First-principles data

Calculations on tetragonal ordered InP0.5Sb0.5 (space group I-42d) with DFT-HSE06 yield an E_form of -0.25 eV atom⁻¹.
Calculations on Sc4Ti2Zn7 (space group R3m) with DFT-r2SCAN (remark: doubtful) yield an E_form of -0.25 eV atom⁻¹.
With DFT-HSE06, we obtain for orthorhombic Ag5Pt2Ni (space group Cmmm) an E_form of -0.02 eV atom⁻¹.
With DFT-HSE06, we obtain for monoclinic AuCoHf2 (space group P2_1/m) (remark: doubtful: it includes the strain energy of another functional's geometry) an E_form of -0.29 eV atom⁻¹.
With PET-OMat-S+D3(BJ) (machine-learned potential), we obtain for monoclinic BiSbSTe2 (space group Cm) an E_form of -0.22 eV atom⁻¹.
Calculations on rhombohedral Sn2Ag2Mg2Sr (space group R-3m) with MACE-MPA-0 (machine-learned potential) yield an E_form of -0.36 eV atom⁻¹.
With DFT-HSE06, we obtain for RuRhNi2 (space group I-4m2) (remark: doubtful: it includes the strain energy of another functional's geometry) an E_form of 0.16 eV atom⁻¹.
Calculations on monoclinic Al3Nb2Hf4C3 (space group C2/c) with DFT (LDA) (remark: doubtful: it includes the strain energy of another functional's geometry) yield an E_form of -0.70 eV atom⁻¹.
Calculations on hexagonal Y3CBi (space group P6_3/mmc) with DFT-PBEsol yield an E_form of -0.61 eV atom⁻¹.
With DFT-r2SCAN, we obtain for rhombohedral Co3Fe4 (space group R-3m) an E_form of -0.19 eV atom⁻¹.
With PET-OMAD-S (machine-learned potential), we obtain for orthorhombic PtTaSi (space group Pnma) an E_form of -0.77 eV atom⁻¹.
With DFT-HSE06, we obtain for triclinic Ge4RuP4 (space group P1) an E_form of -0.31 eV atom⁻¹.
As measured, Bi2Se3 (R-3m) has a formation enthalpy of -139 kJ/mol (at 298 K, by electromotive force measurements). With DFT (LDA), we obtain for rhombohedral bismuth selenide (space group R-3c) (remark: doubtful: it includes the strain energy of another functional's geometry) an E_form of -0.27 eV atom⁻¹.
Calculations on SrCa3Ag8Al8 (space group I4mm) with DFT-PBEsol yield an E_form of -0.27 eV atom⁻¹.
With r²SCAN+rVV10, we obtain for monoclinic CdPb3SSe3 (space group Cm) (remark: doubtful: it includes the strain energy of another functional's geometry) an E_form of -0.68 eV atom⁻¹.
Calculations on monoclinic Ga2CdGeO6 (space group C2/c) with DFT-PBEsol yield an E_form of -1.69 eV atom⁻¹.